Computed values

compound & space group & system & method & remark & result & experiment \\
\hline
manganese(II) fluorosulfate & P-3 & neutral interstitial Cu atom, simulation box of 33 atoms & GAM & - & net spin moment of the cell 14 μB; largest spin moment on one atom 4.609 μB & - \\
BiIn2LaSe4 & P2/m & - & r2SCAN & - & bulk modulus 37 GPa & - \\
B-tantalum(V) oxide & C2/c & - & PET-OMAD-S (machine-learned potential) & - & volume 12 Å³ per atom & Ta2O5 (Pmmm): volume = 12.73 Å³/atom (diffraction) \\
Ga2TaTi3C2 & P3m1 & - & HSE06 & - & theoretical band gap 0.0 eV & - \\
Ga2Ni2LaMg & P-3m1 & neutral Ga vacancy, supercell size: 24 atoms, reference: pure elements & SevenNet-0 (machine-learned potential) & - & formation energy 1.9 eV & - \\
RuMnTiZr & F-43m & - & PBEsol & - & theoretical band gap 0.0 eV & - \\
CsICl6 & R-3m & - & PET-OMat-S (machine-learned potential) & - & elastic constant C44 1.70 GPa; Poisson's ratio (Hill average) 0.337; longitudinal speed of sound in a polycrystal 1.625 km/s; transverse speed of sound in a polycrystal 0.805 km/s; elastic Debye temperature 81.05 K & - \\
IrAsTe & Pca21 & (010) slab, film thickness 18.5 Å & HSE06 & - & ionization energy 5.3 eV & - \\
Zr2CoNiSb2 & I-42d & - & r2SCAN & - & formation energy -0.7 eV per atom & - \\
CrSb3S8 & R-3m & neutral interstitial F atom, simulation box of 24 atoms & LDA & - & density of states within about 0.4 eV of the Fermi level 0.417 states/eV per atom & - \\
AlLa3O & Pm-3m & - & r²SCAN+D3(BJ) & - & density of states within about 0.4 eV of the Fermi level 0.632 states/eV per atom & - \\
ULiN2 & I41/amd & Y replacing U, 12.5% Y-doped & r2SCAN & - & density of states within about 0.4 eV of the Fermi level 0.244 states/eV per atom; spin polarisation near the Fermi level 92.40 %; net spin moment of the cell 5 μB; largest spin moment on one atom 0.760 μB & - \\
MnLa4OS6 & P63mc & N replacing O, 1 of 4 replaced & r2SCAN & not the ground state & theoretical widest gap near the Fermi level 1.769 eV; theoretical gap between filled and empty levels 0.000 eV & - \\
GaNi3Te2 & P63/mmc & two-dimensional crystal, thickness 1 layer & r²SCAN+D3(BJ) & - & cleavage energy 0.5 J/m² & - \\
Ga2IrBa & P63/mmc & neutral Ba vacancy, simulation box of 32 atoms & PBEsol & - & density of states within about 0.4 eV of the Fermi level 0.647 states/eV per atom & - \\
SmBi2O4Cl & P4/mmm & - & HSE06 & - & largest spin moment on one atom 4.971 μB & - \\
Cu4RbFr3 & Pmmm & - & r2SCAN & - & lattice constant a 4.310 Å; lattice constant b 6.103 Å; lattice constant c 12.18 Å; density 5.229 g/cm³; mean distance to the nearest neighbour 3.683 Å; mean distance from Cu to its 8 nearest neighbours 3.733 Å & - \\
CoIrTiGe & I-4m2 & (100) slab, film thickness 9.6 Å & mBEEF & - & work function 4.3 eV & - \\
BaCaFeN2 & C2/m & - & PBEsol+SOC & not the ground state & magnetic moment 0.4 μB per atom & - \\
MoFe4 & I4/m & (110) surface, 9.0 Å film & r2SCAN & doubtful: it includes the strain energy of another functional's geometry & surface energy 2.8 J/m² & - \\
Au2Pd6Pt & C2/m & (100) slab, film thickness 4.2 Å & PBEsol & - & surface energy 1.8 J/m² & - \\
AlGa2B2P5 & Cm & (010) slab, film thickness 7.1 Å & PBEsol & - & theoretical smallest direct gap 0.980 eV & - \\
Ni5Pt3GeSi3 & Pm & neutral Pt vacancy (14-fold site), simulation box of 24 atoms & r2SCAN & doubtful: a label or description may not fit the structure that was computed & mean outward shift of the defect site's first shell of neighbours -0.028 Å & - \\
Ti8C5 & R-3m & - & PBEsol+DMFT & - & largest lasting moment of a d shell in the paramagnet 0.112 μB; largest instantaneous moment of a d shell 1.558 μB & - \\